We ran rev-vdW-DF2 on orthorhombic HgO (uniaxially strained by -1.5% along [100]) and found that its volume is 17 Å3/atom. Experimentally, unstrained HgO (Pnma) has a volume of 16.07 Å³/atom (diffraction).
We ran HSE06 hybrid DFT on lead mercury zinc telluride (PbHgZnTe3) (I4mm) (under 4 GPa) and found that its DOS within ~0.2 eV of E_F is 0.337 states/eV per atom.
When C18H8N4O2 (P21/c) (at 2 GPa) is calculated with MACE-MPA-0+D3(BJ) (machine-learned potential) (remark: without LO-TO splitting), the maximum zone-center phonon frequency (no LO-TO splitting) is 3225 cm-1.
When intermetallic Ta2Au3 (I4/mmm) (uniaxially strained by +2% along [100]) is calculated with AM05, the DOS within ~0.2 eV of E_F is 0.623 states/eV per atom.
We ran GGA-PBEsol on NaLiV2Se3S (C2/m) (+1.5% (001) biaxial strain) and found that its volume is 17 Å3/atom.
When NbW3S4Se4 (Imm2) (uniaxially strained by +1% along [001]) is calculated with r²SCAN+D3(BJ), the volume is 20 Å3/atom.
When rhodium tin germanide (Rh10SnGe5) (Pm) (+3% (001) biaxial strain) is calculated with HSE06 hybrid DFT, the calculated bandgap energy is 0.0 eV.
We ran optB88-vdW on zirconium titanium cobalt germanide (ZrTi3Co2Ge2) (Pm) (remark: doubtful: it includes the strain energy of another functional's geometry) and found that its formation energy per atom is -0.5 eV atom⁻¹.